C18H4Cl4As4S4 (space group No. 2), P = 1 GPa | rVV10 | V/N: 15.0 Å³ per atom
cyanogen (C2N2) (space group No. 61), P = 1 GPa | r2SCAN+D3(BJ) | V/N: 14.6 Å³ per atom
MgTaCo2 (space group Fm-3m) | DFT (LDA) (remark: doubtful) | V/N: 12.8 Å³ per atom
SnCd4Te5 (space group No. 139) | MACE-MPA-0 (machine-learned potential) | V/N: 29.6 Å³ per atom
BiCd2AcO6 (space group No. 146), ordered, space group R3, 40% unlike pairs | DFT-PBEsol | V/N: 14.8 Å³ per atom
PtNi (space group No. 38) | PET-OMat-S (machine-learned potential) | V/N: 13.5 Å³ per atom
LuSeCl (space group Pmmn) | vdW-DF-C09 | V/N: 26.3 Å³ per atom
chalcopyrite copper aluminum disulfide, (110) plane strained biaxially by -2% | DFT-r2SCAN | V/N: 17.9 Å³ per atom [experiment: unstrained CuAlS2 (I-42d): volume = 18.57 Å³/atom (diffraction)]
NiPd6 (space group No. 12) | EAM (force field) | V/N: 14.3 Å³ per atom
Pt4UB (space group No. 191), (11-20) plane strained biaxially by +0.5% | PET-OMat-S (machine-learned potential) | V/N: 16.6 Å³ per atom
CoSc2Lu4O12 (space group No. 1) | DFT-PBEsol | V/N: 11.6 Å³ per atom
Sn3P4 (space group No. 215), P = 2 GPa | DFT-r2SCAN | V/N: 24.3 Å³ per atom
YHCl2 (space group No. 194), +0.5% axial strain in the [1-100] direction | HSE06+D3(BJ) | V/N: 18.9 Å³ per atom
BiZnSrH (space group No. 156) | DFT-r2SCAN | V/N: 22.5 Å³ per atom
Cu5Co (space group No. 123) | MACE-MPA-0 (machine-learned potential) | V/N: 11.9 Å³ per atom
IrMnSrAs2 (space group No. 22), +1.6% axial strain in the [001] direction | DFT-r2SCAN | V/N: 20.4 Å³ per atom
AlPd3Au3Pt (space group No. 15) | DFT-r2SCAN | V/N: 15.7 Å³ per atom
Xe (space group P63/mmc) | DFT (LDA) | V/N: 50.1 Å³ per atom
RuMg2H6 (space group No. 225), P = 6 GPa | r2SCAN-L | V/N: 7.4 Å³ per atom
CoV3TiZr (space group No. 160) | PET-OMat-S (machine-learned potential) | V/N: 15.1 Å³ per atom
Ti3Zr2Ge4 (space group No. 14), P = 4 GPa | DFT-PBEsol | V/N: 16.2 Å³ per atom
CdNaI3 (space group No. 148) | DFT-r2SCAN | V/N: 36.7 Å³ per atom
B-tantalum pentoxide, +0.75% axial strain in the [100] direction | DFT-HSE06 | V/N: 12.1 Å³ per atom [experiment: unstrained Ta2O5 (Pmmm): volume = 12.73 Å³/atom (diffraction)]
C6H6N2O4S (space group No. 9) | r2SCAN+D4 | V/N: 10.0 Å³ per atom [experiment: volume = 10.65 Å³/atom (291 K, diffraction)]